Calculated properties

Calculations on Ga4Al4NP7 (No. 8) with PBE+D3(BJ) yield a volume of 19.0 Å³ per atom.
With MACE-MPA-0 (machine-learned potential), we obtain for Hf2PtNiSn2 (No. 160) ((0001) biaxial strain, ε = +1.5%) a volume of 20.7 Å³ per atom.
Calculations on stage-2 lithiated graphite (LiC12) (uniaxial strain ∥ [1-100]: -1.2%) with GFN1-xTB (tight binding) yield a volume of 8.4 Å³ per atom.
Calculations on WS2 (P-3m1) with GFN1-xTB (tight binding) yield a volume of 16.3 Å³ per atom. Experiment gives WS2 (R3m) a volume of 17.74 Å³/atom (diffraction).
With DFT-LDA, we obtain for BiNbBr8 (No. 12) ((001) biaxial strain, ε = -0.75%) a volume of 27.8 Å³ per atom.
Calculations on AuBiZr2O6 (P4/mmm) (at 6 GPa) with DFT (PBE) yield a volume of 13.6 Å³ per atom.
With PBE+D3(BJ), we obtain for Hf3S3Te2Se (P31m) (+1% uniaxial strain along [11-20]) a volume of 24.8 Å³ per atom.
Calculations on WMoO6 (No. 99) with DFT (PBE) yield a volume of 14.4 Å³ per atom.
Calculations on SnGeSTe (No. 160) ((0001) biaxial strain, ε = -1.2%) with CHGNet 0.3.0 (machine-learned potential) yield a volume of 26.5 Å³ per atom.
Calculations on HFeO2 (No. 15) with DFT (PBEsol) yield a volume of 8.6 Å³ per atom. Experimentally, HFeO2 (Cmc21) has a volume of 9.31 Å³/atom (diffraction).
Calculations on RuCo2Ni2Si10 (No. 107) with r2SCAN meta-GGA yield a volume of 13.1 Å³ per atom.
Calculations on SrPbTiSnO6 (P42/mmc) with MACE-MPA-0 (machine-learned potential) yield a volume of 13.1 Å³ per atom.
Calculations on yavapaiite-type BaMoP2O8 (uniaxial strain ∥ [001]: +2%) with MACE-MPA-0 (machine-learned potential) yield a volume of 15.1 Å³ per atom. When unstrained BaMoP2O8 (C2/m) is measured, the volume is 14.06 Å³/atom (diffraction).
With PBE+D3(BJ), we obtain for WPI (No. 187) a volume of 19.5 Å³ per atom.
Calculations on Ir2Si (P63/mmc) (at 20 GPa) with MACE-MPA-0 (machine-learned potential) yield a volume of 13.1 Å³ per atom.
Calculations on cubic BaZrO3 (Pm-3m) (at 4 GPa) with DFT-LDA yield a volume of 14.1 Å³ per atom. In the lab, BaZrO3 (Pm-3m) at ambient pressure shows a volume of 14.73 Å³/atom (diffraction).
With MACE-MPA-0 (machine-learned potential), we obtain for PtNi5Al2 (No. 166) (under 4 GPa) a volume of 11.9 Å³ per atom.
With DFT (PBEsol), we obtain for WS3 (P6/mmm) (at 4 GPa) a volume of 26.0 Å³ per atom.
Calculations on alpha-Sn (Fd-3m) with LAK yield a volume of 38.1 Å³ per atom. When it is measured, the volume is 34.19 Å³/atom (diffraction).
With DFT (PBE), we obtain for t-HfO2 a volume of 11.3 Å³ per atom. In the lab, HfO2 (P21/c) shows a volume of 11.53 Å³/atom (diffraction).
Calculations on YGa4N5 (No. 71) with PET-OMAD-S (machine-learned potential) yield a volume of 10.5 Å³ per atom.
With DFT (PBEsol), we obtain for Zn2SiGeP4 (Pc) (+3.6% biaxial strain in the (010) plane) a volume of 20.2 Å³ per atom.
With DFT (PBEsol), we obtain for IrCo5 (No. 65) (uniaxial strain ∥ [100]: -3%) a volume of 11.0 Å³ per atom.
With DFT (PBE), we obtain for B1 ZrN (remark: doubtful) a volume of 12.2 Å³ per atom. When ZrN (Fm-3m) is measured, the volume is 11.99 Å³/atom (diffraction).